1. Li2TaO3 (space group C2/m), neutral Li vacancy (site 3 of 3), 36-atom cell: mBJ total spin magnetic moment of the cell 1 μB, largest local magnetic moment (spin contribution) 0.192 μB
2. LiI (space group Fm-3m), (110) surface, 8.4 Å film: DFT (LDA) E_vac − E_CBM 2.53 eV [observed: LiI (Fm-3m): electron affinity = 1.4 eV]
3. SiBi4Se7 (space group P-3m1), Te substituting for Bi (site 1 of 2), 1 in 12: PET-OMat-S (machine-learned potential) (remark: doubtful: it includes the strain energy of another functional's geometry) substitution energy E_sub 1.46 eV
4. tetragonal Hf3Pd5 (space group #123): r²SCAN+D3(BJ)-ATM (remark: doubtful: it includes the strain energy of another functional's geometry) formation energy -0.80 eV per atom
5. UFe8Al4 (space group I4/mmm), Co substituting for Fe (site 2 of 2), 12.5% Co: DFT-r2SCAN (remark: doubtful) DOS within ~0.4 eV of E_F 0.701 states/eV per atom, degree of spin polarisation around E_F -40.47 %, total spin magnetic moment of the cell 14.7 μB, largest local magnetic moment (spin contribution) 2.661 μB
6. tetragonal MgAu2Sn (space group #123), B_{i}^0 center, 32-atom simulation cell: DFT-HSE06 DOS within ~0.4 eV of E_F 0.273 states/eV per atom
7. tetragonal Ta5Nb2 (space group #139): DFT-HSE06 DOS within ~0.2 eV of E_F 1.132 states/eV per atom
8. monoclinic Cd3Zn5O8 (space group #6): mBJ hole eff. mass (directional harmonic avg.) 1.071 mₑ
9. PbZrO3 (space group P21/c), N substituting for O (next to 3 Zr), 1 in 24: DFT (LDA) total spin magnetic moment of the cell 1 μB, largest local magnetic moment (spin contribution) 0.580 μB
10. monoclinic In6GaP5As2 (space group #8), Sb_{As} center (site 1 of 2), sublattice concentration 1/6: DFT-HSE06 computed width of the largest electronic gap close to E_F 0.471 eV, computed HOMO-LUMO gap 0.471 eV
11. monoclinic SrCoGe2O6 (space group #15), (001) facet, film 10.5 angstroms in thickness: DFT-PBEsol valence band maximum below the vacuum level 4.07 eV
12. Ta3Mo2Rh (space group Cmmm), (010) surface, 13.4 Å film: vdW-DF-cx work function 4.52 eV
13. zincblende beryllia, (110) facet, film 13.4 angstroms in thickness: rMGGAC computed bandgap 6.88 eV [observed: bulk BeO (P63mc): band gap = 10.59 eV (ground-state structure, not zinc-blende)]
14. 3R β-CuCNS, Cd_{Cu} center, 6.25% Cd substitution: r²SCAN+D3(BJ) computed width of the largest electronic gap close to E_F 1.333 eV, computed HOMO-LUMO gap 0.468 eV [observed: undoped CuCNS (beta, hexagonal (rhombohedral), R3m): band gap = 3.6 eV (powder, UV-visible absorption)]
15. tetragonal Ti4N5 (space group #87), (100) facet, film 6.6 angstroms in thickness: DFT-PBEsol work function 3.29 eV
16. Ru5Rh, (100) film, about 12 Å thick ({10-11} on the underlying hexagonal axes), with Ag for the outermost Ru: DFT-r2SCAN work function 4.87 eV
17. Y2SnN (space group P63/mmc), (10-10) surface, 15.1 Å film: PET-OMat-S (machine-learned potential) γ_surf 1.07 J/m2
18. hexagonal NbRuGe (space group #187), (11-20) facet, film 6.4 angstroms in thickness: DFT-PBEsol work function 4.56 eV
19. monoclinic Bi3Sb2Te2 (space group #12), (100) facet, film 14.4 angstroms in thickness: BEEF-vdW DOS within ~0.2 eV of E_F 0.337 states/eV per atom
20. hexagonal zirconium ditelluride (ZrTe2) (space group #186), two-dimensional (2D) nanosheet, 2-layer-thick film: r²SCAN+rVV10 (remark: doubtful: the result may have an error that comes from the set-up or the analysis) work function 4.99 eV
21. Cs4TlCl5 (space group I4): DFT-PBEsol B_0 15 GPa
22. 2H-MoSe2 (space group P63/mmc), Ge substituting for Mo, 1 in 8: DFT (LDA) (remark: doubtful: it includes the strain energy of another functional's geometry) substitution energy E_sub 4.46 eV
23. MgZn3S4 (space group Cm), (010) surface, 3.8 Å film: DFT-HSE06 E_vac − E_CBM 2.79 eV
24. orthorhombic La2Pd4GaAs3 (space group #21), Au_{Pd} center (site 3 of 3), sublattice concentration 1/12: DFT-PBEsol substitution energy E_sub 0.72 eV